Task: estimate the r2SCAN+rVV10 result for La₂ZnSb₄ (P4̄m2, No. 115).
Answer: calculated band gap 0.00 eV

Task: estimate the r2SCAN result for Rb₂LiFeF₆ (Fm3̄m, No. 225).
Answer: calculated band gap 2.73 eV

Q: What does GW (G0W0 from r2SCAN) give for SrSnN₂ (R3̄m, No. 166)?
A: The calculated band gap is 2.08 eV.

Task: estimate the HSE06 result for RbNaTiO₃ (C2/c, No. 15).
Answer: calculated band gap 5.32 eV

Task: estimate the HSE06 result for K₃Ba₂MgSb₃ (Amm2, No. 38).
Answer: calculated band gap 1.33 eV

Task: estimate the DD-RSH-CAM with spin-orbit coupling result for Zn₂SiS₄ (I4̄2m, No. 121).
Answer: calculated band gap 4.84 eV

Task: estimate the r2SCAN result for MnHfO3 (Pnma).
Answer: calculated band gap 3.39 eV

Task: estimate the PBE result for Rb2AgVSe4 (Fddd).
Answer: calculated band gap 1.04 eV

Task: estimate the HSE06 result for LiSrSb (Pnma).
Answer: calculated band gap 1.17 eV

Task: estimate the r2SCAN+D4 result for (SF₂)(N₃S₃F₃) (P1, No. 1).
Answer: calculated band gap 2.58 eV

Q: What does r2SCAN give for TbNi₂Sb₂ (P4/nmm, No. 129) (remark: 4f levels left out)?
A: The calculated band gap is 0.00 eV.

Q: What does r2SCAN+rVV10 give for Ag₂PdBr₆ (P3̄1m, No. 162)?
A: The calculated band gap is 0.31 eV.

Task: estimate the r2SCAN result for LaUSb2S2 (P4/nmm).
Answer: calculated band gap 0.00 eV

Q: What does HSE06 give for Be₄In₅Ir₃S₁₆ (P1̄, No. 2)?
A: The calculated band gap is 2.23 eV.

Task: estimate the HSE06 result for Na₄Be₂O(BO₃)₂ (C2, No. 5).
Answer: calculated band gap 5.52 eV

Task: estimate the HSE06 result for hexagonal CsMnF3 (P63/mmc).
Answer: calculated band gap 5.74 eV

Task: estimate the r2SCAN result for W₃N₅H₃ (R3m, No. 160).
Answer: calculated band gap 0.00 eV

Task: estimate the r2SCAN result for La₂Os₂O₁₁ (I4/mmm, No. 139).
Answer: calculated band gap 0.63 eV

Q: What does HSE06 with spin-orbit coupling give for HgAt (I4/mmm, No. 139)?
A: The calculated band gap is 1.01 eV.

As measured, SnBr2 (Pnma) has a band gap of 3.4 eV (powder, 300 K, diffuse reflectance).
Q: What does HSE06 give for SnBr₂ (C222₁, No. 20)?
A: The calculated band gap is 2.63 eV.

Q: What does HSE06 give for KInTe₂ (I4/mcm, No. 140)?
A: The calculated band gap is 1.72 eV.

Q: What does HSE06 give for KCu₂O₂ (Cmcm, No. 63)?
A: The calculated band gap is 2.47 eV.

Q: What does r2SCAN+U give for NaTiCl5 (P1) (no spin)?
A: The calculated band gap is 2.60 eV.

Task: estimate the HSE06 result for InSnGeTe (P-3m1).
Answer: calculated band gap 0.38 eV

In the lab, Mg3N2 (anti-bixbyite, Ia-3) shows a band gap of 2.8 eV.
Q: What does HSE06 give for Mg₃N₂ (P4₂/nmc, No. 137)?
A: The calculated band gap is 2.37 eV.

Q: What does r2SCAN give for TaNF (I4/m)?
A: The calculated band gap is 0.00 eV.

Task: estimate the HSE06 result for Na₃MgNbO₅ (P1̄, No. 2).
Answer: calculated band gap 5.24 eV

Task: estimate the r2SCAN+rVV10 result for KPt₂ScS₆ (P3̄1m, No. 162).
Answer: calculated band gap 1.75 eV

Q: What does HSE06 give for LuBiO₃ (P3m1, No. 156)?
A: The calculated band gap is 3.20 eV.

Q: What does r2SCAN give for Sr₅PdSn₄ (P1̄, No. 2)?
A: The calculated band gap is 0.00 eV.

Q: What does PBE give for Li₇CuGe₂ (R3̄m, No. 166)?
A: The calculated band gap is 0.00 eV.

Q: What does HSE06 give for NaY(CO₃)₂ (R3̄, No. 148)?
A: The calculated band gap is 6.52 eV.